Computed values

| formula | symmetry | system | functional | remark | result | experiment |
|---|---|---|---|---|---|---|
| MgCd3At8 | I-42m | - | r²SCAN+D3(BJ) | - | electron effective mass 0.18 m_e | - |
| V3PtB4 | Pmmm | - | WC | - | density of states within about 0.2 eV of the Fermi level 0.797 states/eV per atom | - |
| EuCuGe3 | I4mm | - | MACE-MPA-0 (machine-learned potential) | without LO-TO splitting | highest zone-center phonon 198 cm-1 | - |
| HfTe | I41md | - | vdW-DF3-opt1 | - | calculated band gap 0.00 eV | - |
| ZnIn2SnP4 | I-42m | - | DFT-PBEsol | - | volume 23.8 Å³/atom | - |
| W4AlGa | Cmmm | - | DFT-PBEsol | - | highest zone-centre vibration of the computed cell 350.0 cm⁻¹; energy of mixing from W2Al and W2Ga in the I4/mmm structure 2.508 meV/atom | - |
| Hg4S3Te | Cm | - | DFT-PBEsol | - | volume 27.4 Å³/atom | - |
| Zr2Ti2PdPt3Si4 | Fmm2 | - | r²SCAN+D3(BJ) | - | formation energy -1.00 eV/atom | - |
| Zr2P2O | C2/m | -1% isotropic strain within the (100) plane | HISS+SOC | - | volume 18.5 Å³/atom | - |
| Zr2Pt2Se7Te | P3m1 | ε = +1.5% along [1-100], all other strain components zero | DFT (LDA) | - | calculated band gap 0.00 eV | - |
| NaSrCdBi | F-43m | - | DFT (LDA) | - | lowest optical phonon at the zone centre (negative if imaginary) 57.58 cm⁻¹ | - |
| BaZrRhAl | F-43m | - | hybrid DFT (HSE06) | - | formation energy 0.01 eV/atom | - |
| In2GaBSbP3 | Pmm2 | - | DFT (r2SCAN) | - | formation energy -0.15 eV/atom | - |
| NaIrS2 | P-3m1 | - | r²SCAN+D3(BJ)-ATM | without LO-TO splitting | highest zone-center phonon 350 cm-1 | - |
| CuBiIn4 | P4/mmm | - | DFT (r2SCAN) | - | volume 26.3 Å³/atom | - |
| NbCu | P63/mmc | - | DFT (LDA) | - | formation energy 0.58 eV/atom | - |
| TlHfS2Cl | P2_1/m | - | PET-OMAD-S (machine-learned potential) | without LO-TO splitting | highest zone-center phonon 323 cm-1 | - |
| Nb4Se3S | P-6m2 | - | vdW-DF-cx | doubtful: the average over energy may be far from the value at the Fermi level itself, and can even change the other way | density of states within about 0.2 eV of the Fermi level 0.548 states/eV per atom | - |
| KNaMg2P2 | P4mm | - | DFT-PBEsol | - | static dielectric constant 14.7 | - |
| KTl2InF4 | Pm | - | PET-MAD-S 1.6 (machine-learned potential) | - | formation energy -2.15 eV/atom | - |
| Pd9AlIn2 | Immm | - | TM | - | calculated band gap 0.00 eV | - |
| Pb4Bi2O | I4/mmm | - | vdW-DF-cx | - | lowest optical phonon at the zone centre (negative if imaginary) -88.01 cm⁻¹ | - |
| plattnerite (plumbic oxide) | - | +1.5% uniaxial strain parallel to [100] | r²SCAN+rVV10 | doubtful: the cells may differ in a second way, such as a distortion that only some of them made, so their differences needn't come from the stated change | volume 14.1 Å³/atom | unstrained PbO2 (P42/mnm): volume 13.88 Å³/atom (diffraction) |
| MgZn5S2Se4 | Cm | ε = -1.5% along [001], all other strain components zero | DFT (r2SCAN) | without LO-TO splitting | highest zone-center phonon 359 cm-1 | - |
| TiCoIrAl | Pmmm | - | DFT-PBEsol | - | volume 13.2 Å³/atom | - |
| Ta2Pt | I4/mcm | - | DFT-PBEsol | - | density of states within about 0.2 eV of the Fermi level 0.718 states/eV per atom; shear modulus (Hill average) 111.6 GPa; Young's modulus (Hill average) 291.9 GPa; elastic constant C11 389.0 GPa; elastic constant C12 218.7 GPa; elastic constant C13 137.6 GPa | - |
| HfPdNi | I4mm | - | AM05 | - | density of states within about 0.2 eV of the Fermi level 0.695 states/eV per atom; mean Fermi velocity 3.769 10⁵ m/s | - |
| ZnSnSeO6 | P312 | with the lattice vectors of CdSnSeO6 | DFT-PBEsol | - | lowest optical phonon at the zone centre (negative if imaginary) -43.68 cm⁻¹ | - |
| Sc3AlN | P6_3/mmc | - | DFT-PBEsol | - | density of states within about 0.2 eV of the Fermi level 0.837 states/eV per atom; shear modulus (Hill average) 60.01 GPa; Young's modulus (Hill average) 146.4 GPa; elastic constant C11 190.1 GPa; elastic constant C12 41.92 GPa; elastic constant C13 28.37 GPa | Sc3AlN (cubic, Pm-3m): Young's modulus 249 GPa |
| TiZrSnS2Se4 | Cm | - | DFT (LDA) | doubtful: it includes the strain energy of another functional's geometry | formation energy -0.97 eV/atom | - |
| ScNb2B6 | P6/mmm | - | PBEsol+DMFT | - | calculated band gap 0.00 eV | - |
| HfMo4Se9Te | P3m1 | - | BEEF-vdW | - | formation energy -0.46 eV/atom | - |